Computed values

Q: What does GW (G₀W₀@PBE) give for trigonal PbBr₂ (P3̄m1)?
A: The theoretical smallest valence-to-conduction band gap at the same k-point is 3.567 eV.
As measured, PbBr2 (Pnma) has a band gap of 4.1 eV (8 K, two-photon excitation spectroscopy).

Q: What does r2SCAN+rVV10 give for HfTe2 (P-3m1)?
A: The mean atomic volume is 30.8 Å^3/atom.

Task: estimate the DFT (LDA) result for MoPt2 (Immm).
Answer: theoretical band gap 0.00 eV

Task: estimate the DFT (LDA) result for hexagonal Mo₃Ni₃Ge₂Si (P6̄).
Answer: mean atomic volume 12.8 Å^3/atom

Q: What does DFT-r2SCAN give for NbTaV2Si4 (Pmm2)?
A: The theoretical band gap is 0.00 eV.

Task: estimate the DFT (LDA) result for tetragonal Zr₂V₃C₂N₃ (I4mm) (at the lattice parameters of Zr₂Nb₃C₂N₃).
Answer: net spin moment 0.02 μB/atom

Task: estimate the PET-OMAD-S (machine-learned potential) result for hexagonal SrAu₂ (P6/mmm).
Answer: bulk modulus 57 GPa

Task: estimate the SevenNet-0 (machine-learned potential) result for monoclinic ZrTaSi₄ (C2/m) (remark: without LO-TO splitting).
Answer: highest phonon wavenumber at q = 0 (without LO–TO splitting) 386 cm⁻¹

Q: What does PET-MAD-S 1.6 (machine-learned potential) give for trigonal ordered In₀.₅Ga₀.₅P (P3m1)?
A: The frequency of the lowest Γ-point optical mode (negative values denote imaginary frequencies) is 66.22 cm⁻¹.

Task: estimate the rev-vdW-DF2 result for 1T-HfSe₂ (P3̄m1).
Answer: mean atomic volume 24.9 Å^3/atom

Task: estimate the DFT-PBEsol result for HgZn3S4 (P3m1).
Answer: shear modulus (VRH average) 27.43 GPa, modulus of elasticity (Hill average) 72.98 GPa, elastic modulus C11 104.9 GPa, elastic modulus C12 53.18 GPa and elastic modulus C13 47.66 GPa

Task: estimate the DFT-PBEsol result for tetragonal Au₃Cl₂Br (I4/mmm) (remark: doubtful).
Answer: ⟨dNN⟩ 2.543 Å and cell parameter along the c axis 15.53 Å